Calculated properties

formula  symmetry  system  experiment  functional  remark  result
Si2(CN2)N2  Aea2  Ru on C's site  -  HSE06  -  ε(2-/3-) − E_v 5.21 eV; E_c − ε(2-/3-) 0.58 eV; ε(3-/4-) − E_v 5.34 eV; E_c − ε(3-/4-) 0.45 eV
GaAs  -  (Te_As–C_As) defect complex  -  HSE06  -  E_b ((C_As–Te_As)× formed from C_As′ + Te_As•, positive means attraction) 0.35 eV
AgGeSiP3  Cm, #8  (100) slab, P-terminated, with Ge beneath and, on the other side, P-terminated, with Si beneath  -  r2SCAN  -  surface energy γ̄ (mean of top and bottom surfaces) 0.83 J/m^2; average isotropic surface stress (positive = tensile) 2.3 N/m
B-type Tb2Si2O7  -  (001) slab, O-terminated, with O, O and Si beneath, from the bulk band edges  -  r2SCAN  4f levels left out  ionisation energy 7.29 eV
Sc4SeS5  C2/m  (001) surface, ending in half a plane of S over S and Sc, from the bulk band edges  -  r2SCAN  -  ionisation energy 6.55 eV
CaSnSiO5  C2/c  (110) surface, ending in O over CaSiO, from the bulk band edges  -  HSE06  -  ionisation energy 8.52 eV
NaH5P2O8  P21/c, #14  (10-2) slab, H-terminated, with H and O beneath  -  r2SCAN  -  outward displacement of the outermost H atoms relative to the slab centre -0.63 Å
K2SrCuN6O12  Fmmm, #69  (100) slab, N-terminated, with K2O4 beneath, from the bulk band edges  -  HSE06  -  electron affinity χ 3.47 eV
distorted antiperovskite Ca3AsN  -  H_i  -  r2SCAN with HSE06 band edges  -  ε(1+/1-) − E_v 1.25 eV; E_c − ε(1+/1-) 0.46 eV
Sr2ZnPdO5  Cmc21  Nd on Pd's site, in equilibrium with the phases into which the crystal would decompose  -  r2SCAN with HSE06 band edges  further charges may be stable  formation energy at the VBM for charge state +1 3.06 eV; formation energy at the VBM for charge state 0 2.31 eV; formation energy at the VBM for charge state -1 2.61 eV
AlMg2CuSe4  I-42m, #121  Mg_Al  -  HSE06  further charges may be stable  ε(0/1-) − E_v 0.45 eV; E_c − ε(0/1-) 2.27 eV
ScCuSrSe2S  Cmcm, #63  Li_Sr, in the growth that favours it most  -  r2SCAN with HSE06 band edges  -  formation energy at the VBM for charge state 0 1.01 eV; formation energy at the VBM for charge state -1 1.03 eV
BaP3  C2/m, #12  O_P, site 8j at 0.08 0.27 0.71  -  r2SCAN+rVV10 with HSE06 band edges  further charges may be stable  ε(1+/1-) − E_v 0.74 eV; E_c − ε(1+/1-) 0.43 eV
Ga7AlAs8  F-43m  As vacancy, site 16e at 0.88 0.88 0.88  -  HSE06  further charges may be stable  ε(3+/1+) − E_v 0.18 eV; E_c − ε(3+/1+) 1.28 eV; ε(1+/1-) − E_v 0.89 eV; E_c − ε(1+/1-) 0.58 eV; ε(1-/3-) − E_v 1.31 eV; E_c − ε(1-/3-) 0.15 eV
GaCs9O4  I4/mcm, #140  (110) slab, terminated by a half-occupied layer of Cs, with Cs beneath  -  r2SCAN+rVV10  -  surface energy γ 0.11 J/m^2
Sr3BN3  P4/mmm, #123  H_i, in the growth that favours it most  -  r2SCAN with HSE06 band edges  -  formation energy for E_F in the middle of the band gap 0.05 eV
Lu2Ba3O7  I4/mmm, #139  (105) slab, BaLu2O2-terminated, with Ba beneath  -  r2SCAN  -  work function φ 3.94 eV
TaNb4Mo5  P4/mmm  (110) surface, ending in TaNb4Mo5 over TaNb4Mo5  -  r2SCAN  -  work function φ 4.52 eV
PrRh2Ge2  I4/mmm  (101) surface, ending in half a plane of Pr over Rh  -  r2SCAN  -  work function φ 3.29 eV
Ca2Sb2S5  P21/c  Li on Ca's site, site 4e at 0.11 0.22 0.31  -  HSE06  further charges may be stable  ε(1+/1-) − E_v 0.11 eV; E_c − ε(1+/1-) 2.03 eV
CoBaTeO6  C2, #5  (001) slab, terminated by a half-occupied layer of Ba, with 3 O beneath, from the bulk band edges  -  r2SCAN+U  -  electron affinity χ 1.99 eV
NiMgO3  R-3, #148  (01-12) slab, O-terminated, with O and Mg beneath, from the bulk band edges  -  r2SCAN+U  -  electron affinity χ 4.95 eV
Cu3Ba2O4Cl2  I4/mmm, #139  -  volume 19.10 Å³/atom (diffraction)  r2SCAN  -  atomic volume 19.4 Å3/atom
ZnCuAgSiTe4  I-4, #82  Al_Zn, in the growth that favours it most  -  r2SCAN+rVV10 with HSE06 band edges  further charges may be stable  formation energy at the VBM for charge state +1 0.33 eV; formation energy at the VBM for charge state 0 1.30 eV